Computed values

Crystal, Space group, System, Method, Remark, Average volume per atom [Å³/atom], lab value
AlCe₃N, "Pm-3m, #221", -, HSE, doubtful, 25.2, -
HfN₂Y, "R-3m, #166", -, PET-OMat-S (machine-learned potential), -, 12.9, -
AuIn, "P-1, #2", -, PBEsol+D3(BJ), -, 20.0, -
F₅LiTl₄, "I4/m, #87", -, GGA-PBEsol, -, 17.7, -
Mg₃MoRh₆W₂, "Cmmm, #65", -, SOGGA, -, 14.5, -
InSnBi, F-43m, -, r²SCAN+rVV10+SOC, -, 33.3, -
InOF (indium oxyfluoride), "P2₁/c, #14", -, SevenNet-0 (machine-learned potential), doubtful, 13.4, InOF (Fddd): volume = 12.48 Å³/atom (diffraction)
Al₂AuCuO₄, "P-6m2, #187", -, LAK, -, 10.9, -
NaAlH2, Cmcm, -, WC, -, 15.5, -
Al₂CO (aluminum monoxycarbide), "P-4m2, #115", ε_biax = +4.5% in the (001) plane, r²SCAN, -, 11.3, -
HfSSe₃Sn, "Cm, #8", -, r²SCAN+D3(BJ), -, 25.1, -
LiRh₂Si₂, "P4/mbm, #127", -, TM, -, 13.3, -